Computed values

HfMn3Ga8 (P3m1), at 3 GPa | DFT (PBEsol) | reflectance at 589 nm 58.26 % | index of refraction at 589 nm 3.353 | extinction coefficient κ (λ = 589 nm) 3.631 | index of refraction at 193 nm 0.857 | extinction coefficient κ (λ = 193 nm) 2.792
Mn2Fe4CoNi5 (Pmm2), -0.5% uniaxial strain along [010] | hybrid DFT (HSE06) | density of states N(E) averaged over approximately EF ± 0.4 eV 0.374 states/eV per atom | spin polarisation near the Fermi level -43.33 % | largest local spin magnetic moment μ_spin 3.752 μB
RuCo2NiAl2 (P3m1) | hybrid DFT (HSE06) | atomic volume 12 Å^3/atom
hcp nickel | DFT (PBEsol) | total energy with respect to the face-centered cubic phase 26.43 meV atom⁻¹ | Poisson's ratio (Voigt–Reuss–Hill average) 0.327 | vL (polycrystal) 6.067 km s⁻¹ | transverse elastic wave velocity in the polycrystal 3.078 km s⁻¹ | Debye temperature ΘD from the average sound velocity 470.6 K; vs observed: Ni (Fm-3m): longitudinal speed of sound 5.63 km/s (polycrystal, 293 K), transverse speed of sound 2.96 km/s (polycrystal, 293 K), Debye temperature 456 K (calorimetric, specific-heat curve fitting); Ni (fcc, Fm-3m): Poisson's ratio 0.31 (298 K)
β-zinc pyrovanadate (C2/m), -4.5% biaxial strain in the (001) plane | DFT (PBEsol) (remark: doubtful: it relaxed to a cell whose proportions differ from the given one's by over 8%) | atomic volume 12 Å^3/atom; vs observed: unstrained Zn2V2O7 (C2/m): volume 12.71 Å³/atom (diffraction)
PbZn2O3 (Immm), on the lattice of BaZn2O3 | SevenNet-l3i5 (machine-learned potential) | bulk elastic modulus 94 GPa
Ti2W5 (Fmmm), -2.25% biaxial strain in the (001) plane, other dimensions held | DFT (PBEsol) | density of states N(E) averaged over approximately EF ± 0.2 eV 0.860 states/eV per atom | strain energy Es 32.01 meV atom⁻¹ | half-trace of the in-plane stress tensor (compression negative) -14.99 GPa
HfZr2STe5 (Cm), -1% biaxial strain in the (001) plane | vdW-DF3-opt1 | density of states N(E) averaged over approximately EF ± 0.2 eV 0.239 states/eV per atom
BaPbGe2O6 (Fm-3m) | WC | bulk elastic modulus 171 GPa
RhSbS (Pmn2_1), +1.5% uniaxial strain along [100] | DFT (PBEsol) | atomic volume 19 Å^3/atom
C4H8N10O8 (P-1), at 3 GPa | r2SCAN+D3(BJ) | length of lattice vector a 5.618 angstrom | lattice constant b 6.999 angstrom | lattice parameter c 7.620 angstrom | mass density 2.119 g/cc | ⟨dNN⟩ 1.195 angstrom | shortest O–X distance (X in the first shell) 1.221 angstrom; vs observed: C4H8N10O8 (P-1): a = 5.769, b = 7.321, c = 8.406 Å (single crystal, 296 K, single-crystal X-ray diffraction, on the paper's own axes)
Ba6Re2N6O (R-3) | DFT (PBEsol) | bulk elastic modulus 61 GPa
NaCl-type silver chloride | SevenNet-0 (machine-learned potential) | bulk elastic modulus 40 GPa; vs observed: bulk modulus 44 GPa
L12 PtCo3, -2.4% biaxial strain in the (110) plane | DFT-LDA | magnetization M 1.2 μB/atom
lead(II,IV) oxide (Pbam), -0.5% biaxial strain in the (001) plane | hybrid DFT (HSE06) | length of lattice vector a 7.107 angstrom | lattice constant b 9.895 angstrom | lattice parameter c 3.444 angstrom | mass density 9.400 g/cc | ⟨dNN⟩ 2.204 angstrom | shortest Pb–X distance (X in the first shell) 2.139 angstrom; vs observed: unstrained Pb3O4 (P42/mbc): density 9.19 g/cm³
In3GaTeSe3 (R3m) | r2SCAN+rVV10 | theoretical band-gap energy 0.5 eV